double perovskite Ca2LaNbO6, +1% uniaxial deformation along [001] / TASK (remark: doubtful) / hole mass (harmonic mean over directions): 3.096 m_e
D022-type trinickel aluminide / EAM (force field) / shear modulus (Hill average): 80.32 GPa / Young's modulus (Hill average): 212.6 GPa / energy relative to the Pm-3m structure: 6.46 meV/atom / Poisson's ratio (Hill average): 0.323 / longitudinal speed of sound in a polycrystal: 6.299 km/s / transverse speed of sound in a polycrystal: 3.220 km/s; vs measured: Ni3Al (L1_2, Pm-3m): Young's modulus 200 GPa (298 K); Ni3Al (cubic L12, Pm-3m): Poisson's ratio 0.305 (ceramic, 300 K); Ni3Al (γ', Pm-3m): shear modulus 77 GPa (polycrystalline average)
KOsOCl4 (No. 12), +1.6% uniaxial deformation along [010] / rev-vdW-DF2 / volume: 22.2 Å³/atom
Cu2InGaTe4 (I-42m) / DFT-PBEsol / calculated band gap: 0.00 eV; vs measured: Cu2InGaTe4 (alloy, I-42d): band gap 1.27 eV (film, optical absorption)